In2MoO6 (I-42m) | LDA | average volume per atom 12.3 Å³ per atom
trigonal IrMgCsCl6 (P312) | HSEsol | average volume per atom 29.3 Å³ per atom
cubic CuCoRu6 (Pm-3) | r2SCAN | average volume per atom 13.4 Å³ per atom
rhombohedral Sb2AsTe (R-3m) | r2SCAN | average volume per atom 27.7 Å³ per atom
grumiplucite (Bi2HgS4) | r2SCAN | average volume per atom 26.2 Å³ per atom; vs lab value: volume = 25.32 Å³/atom (diffraction)
AgAl3 (Pmmn) | EAM (force field) | average volume per atom 16.7 Å³ per atom
orthorhombic Ni5PtFeMn (Amm2) | HSEsol | average volume per atom 11.7 Å³ per atom
tetragonal Nb5LaK2O15 (P4/mbm), (001) plane strained biaxially by -2.4% | r2SCAN | average volume per atom 13.1 Å³ per atom
tetragonal Cu3RuMg4 (P4/mmm) | PET-OMat-S (machine-learned potential) | average volume per atom 15.5 Å³ per atom
1T-palladium diselenide, [0001] axis strained uniaxially by +1.2% | HSE06 | average volume per atom 20.4 Å³ per atom; vs lab value: unstrained PdSe2 (Pbca): volume = 21.20 Å³/atom (diffraction)
rhombohedral SrPb4Te5 (R-3m), (0001) plane strained biaxially by +0.8% | PET-OMat-S (machine-learned potential) | average volume per atom 36.3 Å³ per atom
orthorhombic NaHCl2 (Pnnm), [010] axis strained uniaxially by +4.5% | vdW-DF-cx | average volume per atom 21.2 Å³ per atom
hexagonal Al2Ir3Ta (P63/mmc) | SOGGA11 | average volume per atom 15.2 Å³ per atom
Ti2Te3 (R-3), -3% biaxial strain in the (10-10) plane | HSE06 | average volume per atom 23.7 Å³ per atom
tetragonal SnBa4 (I4/m) | TM | average volume per atom 50.9 Å³ per atom
delafossite ScCuO2 (R-3m), +1.5% biaxial strain in the (0001) plane | CHGNet 0.3.0 (machine-learned potential) | average volume per atom 13.3 Å³ per atom; vs lab value: unstrained ScCuO2 (R-3m): volume = 12.75 Å³/atom (diffraction)